r2SCAN+rVV10 gives MoMnSb2 (P-3m1) a volume of 21.4 Å³/atom.
r2SCAN+rVV10 gives Rb3SmSb2 (Ibam) a volume of 46.6 Å³/atom.
r2SCAN predicts that GaSi (Pmma) has a volume of 19.1 Å³/atom.
r2SCAN+rVV10 gives ScTeI7 (P-1) a volume of 39.8 Å³/atom.
r2SCAN+rVV10 predicts that GeAs2Se5 (P21/c) has a volume of 25.9 Å³/atom.
r2SCAN gives Ga2Si2O7 (P-31m) (nonmagnetic calculation) a volume of 11.9 Å³/atom.
r2SCAN+U predicts that ferric antimonate (FeSbO4) (P21/c) has a volume of 11.1 Å³/atom.
r2SCAN predicts that Ga2MoO5 (P21/c) has a volume of 10.1 Å³/atom.
r2SCAN predicts that NaTaWN4 (P21) has a volume of 14.5 Å³/atom.
r2SCAN gives ScZn2Ga (Cmc21) (nonmagnetic calculation) a volume of 16.4 Å³/atom.
r2SCAN gives Mg3HfO5 (Cmcm) a volume of 9.9 Å³/atom.
r2SCAN predicts that CsTlO2 (I-42d) has a volume of 21.9 Å³/atom.
r2SCAN predicts that WMo2N6 (P3m1) has a volume of 9.5 Å³/atom.
r2SCAN gives Os5Ir2B7 (P-6m2) a volume of 10.4 Å³/atom.
r2SCAN gives Gd3RuO7 (Cmc21) a volume of 13.2 Å³/atom. As measured, Gd3RuO7 (Cmcm) has a volume of 13.11 Å³/atom (diffraction).
r2SCAN gives Ge2TaO6 (P21/c) a volume of 10.9 Å³/atom.